DFT-PBEsol predicts that Mn4Cr3Ru (Pmmm) (remark: doubtful) has a volume of 11 Å³ per atom.
MEAM (force field) predicts that Mn₂Fe (C2/c) has a volume of 12 Å³ per atom.
MEAM (force field) gives Fe₅Co (P-3m1) a volume of 12 Å³ per atom.
HSEsol gives Zr₆Al₂GaN₃ (C2/m) a volume of 16 Å³ per atom.
DFT-r2SCAN predicts that CdAl₄As₂P₂S (Pm) has a volume of 22 Å³ per atom.
DFT-HSE06 gives InGaAl₂P₄ (I-42m) a volume of 22 Å³ per atom.
EAM (force field) predicts that TaMoWAl (I4/mmm) (remark: doubtful: it relaxed to a cell whose proportions differ from the given one's by over 8%) has a volume of 17 Å³ per atom.
DFT-PBEsol predicts that Hf₂Cu₂SnSiAs₂ (P-4m2) has a volume of 17 Å³ per atom.
SCAN gives Ca₂LaInSe₂S₂ (P2/m) a volume of 27 Å³ per atom.
MACE-MPA-0+D3(BJ) (machine-learned potential) predicts that Zn2GeSiAs4 (I-4) has a volume of 22 Å³ per atom.
DFT-r2SCAN predicts that Fe₄Pt₅ (I4/mmm) has a volume of 14 Å³ per atom.
HISS+SOC gives SrCaIrPtSn4 (Amm2) a volume of 23 Å³ per atom.
DFT-HSE06 gives RaCd₂As₂ (P-3m1) a volume of 29 Å³ per atom.
SevenNet-l3i5 (machine-learned potential) predicts that MgScAg₁₀ (Imm2) has a volume of 18 Å³ per atom.
r²SCAN+rVV10 predicts that AgP₂BiSe₆ (R-3) has a volume of 26 Å³ per atom. In the lab, AgP2BiSe6 (R-3) shows a volume of 25.30 Å³/atom (293 K, diffraction).
DFT-r2SCAN predicts that Rb₂Na₂Pb₄Sb₃As (Cm) has a volume of 36 Å³ per atom.